First-principles data

When YIrAl6 (P4/mmm) is calculated with r2SCAN-L, the volume is 19 A^3/atom. When Ta5WMn4 (P4/mmm) (at 3 GPa) is calculated with SevenNet-l3i5 (machine-learned potential), the volume is 15 A^3/atom. We ran DFT-HSE06 on cubic CaSiO3 perovskite (Pm-3m) (-3% uniaxial strain along [001]) and found that its volume is 9 A^3/atom. Experiment gives unstrained CaSiO3 (P-1) a volume of 12.18 Å³/atom (diffraction). We ran SOGGA on ordered Sn0.75Si0.25 (Imm2, No. 44) (pressurized to 0.5 GPa) and found that its volume is 30 A^3/atom. We ran DFT-PBEsol on TiMn2Fe5 (I4/mmm) (at 5 GPa) (remark: doubtful) and found that its volume is 11 A^3/atom. When CoIn2 (Fm-3m, No. 225) is calculated with OFR2, the volume is 19 A^3/atom. In experiments on CoIn2 (Fddd), the volume is 18.46 Å³/atom (diffraction). We ran rev-vdW-DF2 on NbSnS2Se2 (P-3m1, No. 164) (biaxial ε∥ = +1%, (0001) plane) and found that its volume is 22 A^3/atom. When Li2O (Pnma) (+3% biaxial strain in the (100) plane) is calculated with SevenNet-l3i5+D3(BJ) (machine-learned potential), the volume is 8 A^3/atom. In experiments on unstrained Li2O (Fm-3m), the volume is 8.23 Å³/atom (diffraction). When Ni3Fe (I4/mmm, No. 139) is calculated with DFT-r2SCAN, the volume is 11 A^3/atom. Measurements on Ni3Fe (Pm-3m) find a volume of 11.14 Å³/atom (diffraction). We ran MACE-MPA-0 (machine-learned potential) on ordered Zn0.4Cd0.6Se0.1S0.1Te0.8 (P1, No. 1) (biaxial ε∥ = +1%, (001) plane) and found that its volume is 32 A^3/atom. We ran rVV10 on C8H6N2O2S4 (P-1, No. 2) (pressurized to 4 GPa) and found that its volume is 10 A^3/atom. In experiments on C8H6N2O2S4 (P-1) at ambient pressure, the volume is 12.81 Å³/atom (298 K, diffraction). When LaNi12B6 (R-3m) is calculated with DFT-PBEsol, the volume is 10 A^3/atom. Measurements on LaNi12B6 (Cmc21) find a volume of 10.37 Å³/atom (diffraction).